Calculated properties

MnFe2PtNi8 [Pmmm] by DFT-r2SCAN => DOS near E_F (about ±0.4 eV) 0.531 states/eV per atom, spin polarisation in the vicinity of the Fermi level -43.34 %, largest on-site spin moment 3.567 μ_B
rock-salt magnesium monoxide, ε_biax = +0.8% in the (111) plane by DFT-PBEsol => E_strain 1.433 meV/atom, average in-plane stress (tensile positive) 3.021 GPa
orthorhombic Co2 Pd1 Pt3 Si3 [#38], uniaxial [100] strain of +2.25% by PET-OMat-S (machine-learned potential) => volume per atom 14 Å3/atom
rhombohedral ordered CdSe0.5Te0.5 [#160], ε_biax = -1.2% in the (0001) plane by HSEsol => calculated direct band gap 0.831 eV
trigonal As1 Br1 Mn1 Ni1 [#156], P = 4 GPa by DFT (LDA) => calculated band gap 0.0 eV
tetragonal Cl5 K1 Sn2 [#140], P = 2 GPa by PET-OMAD-S (machine-learned potential) => volume per atom 24 Å3/atom
hexagonal Mo1 N2 O2 Y2 [#187], P = 2.5 GPa by DFT-PBE (remark: doubtful) => largest on-site spin moment 0.522 μ_B
Sr2NiMoO6 [Fm-3m] by PBE+U => largest on-site spin moment 1.716 μ_B; vs experimental value: Sr2NiMoO6 (I4/m): ordered moment 1.88 μB (for Ni, at 20 K, by neutron diffraction, on a powder)
rhombohedral ordered NaTa0.5Nb0.5O3 [#146], uniaxial [0001] strain of +0.5% by DFT-PBEsol (remark: doubtful) => hole effective mass (harmonic mean over directions) 3.056 m0
2H-gallium(III) antimonide, ε_biax = +1% in the (0001) plane by vdW-DF-C09 => volume per atom 30 Å3/atom
cubic Au1 Ga2 [#225] by DFT (LDA) (remark: without LO-TO splitting) => highest-frequency Γ mode without LO–TO splitting 157 cm^-1
ScIn2AlN4 [C2/m] by DFT-r2SCAN => hole effective mass (harmonic mean over directions) 0.488 m0